Simulation summary

## monoclinic La2GeTe4 (No. 11)
r²SCAN+rVV10 results
average volume per atom: 33.1 Å³/atom

## monoclinic SrZr2NbN5 (No. 14)
DFT (r2SCAN) results
average volume per atom: 15.0 Å³/atom

## tetragonal Cu3AlTe4 (No. 121)
BEEF-vdW results
average volume per atom: 27.6 Å³/atom

## tetragonal Mn3GeTe (No. 129)
r²SCAN+rVV10 results
average volume per atom: 21.8 Å³/atom

## Bi3InTe6 (P2/m)
r²SCAN+rVV10 results
average volume per atom: 35.3 Å³/atom

## KAgF4 (Cmcm)
hybrid DFT (HSE06) results
average volume per atom: 18.2 Å³/atom
experiment: KAgF4 (I4/mcm): volume 16.17 Å³/atom (diffraction)

## Ti4CrMnInSb (Pmm2)
DFT (r2SCAN) results
average volume per atom: 17.2 Å³/atom

## tetragonal ReOCl4 (No. 79)
r²SCAN+rVV10 results
average volume per atom: 23.1 Å³/atom

## orthorhombic BiZn2RhO5 (No. 63)
r²SCAN+rVV10 results
average volume per atom: 11.2 Å³/atom

## Nb3InBi (Pmma)
r²SCAN+rVV10 results
average volume per atom: 21.3 Å³/atom

## monoclinic Ti3WN6 (No. 10), non-spin-polarized
DFT (r2SCAN) results
average volume per atom: 11.8 Å³/atom

## monoclinic BaNi2As2 (No. 12), non-spin-polarized
DFT (r2SCAN) results
average volume per atom: 20.1 Å³/atom

## high-temperature GeS2, non-spin-polarized
r²SCAN+rVV10 results
average volume per atom: 25.8 Å³/atom
experiment: GeS2 (P21/c): volume 25.78 Å³/atom (diffraction)

## orthorhombic RhPdGe (No. 62), non-spin-polarized
DFT (r2SCAN) results
average volume per atom: 14.4 Å³/atom

## In6Si2O7 (P-3)
DFT (r2SCAN) results
average volume per atom: 19.4 Å³/atom

## monoclinic Ge3WN6 (No. 6)
DFT (r2SCAN) results
average volume per atom: 12.4 Å³/atom

## CoAl2 (Fm-3m)
DFT (r2SCAN) results
average volume per atom: 14.7 Å³/atom

## tetragonal Mn4SiTe2 (No. 139)
r²SCAN+rVV10 results
average volume per atom: 23.1 Å³/atom

## TbTiVN4 (Pna21)
DFT (r2SCAN) results
average volume per atom: 13.1 Å³/atom

## rhombohedral TiCr3B8 (No. 160)
DFT (r2SCAN) results
average volume per atom: 8.0 Å³/atom

## trigonal LaBiSbO6 (No. 163)
r²SCAN+rVV10 results
average volume per atom: 15.1 Å³/atom

## monoclinic Tm4ScOsTe4 (No. 8)
r²SCAN+rVV10 results
average volume per atom: 27.4 Å³/atom

## tetragonal NaCu2ScF8 (No. 97)
r²SCAN+U results
average volume per atom: 11.4 Å³/atom

## tetragonal LuFeC (No. 131)
DFT (r2SCAN) results
average volume per atom: 14.6 Å³/atom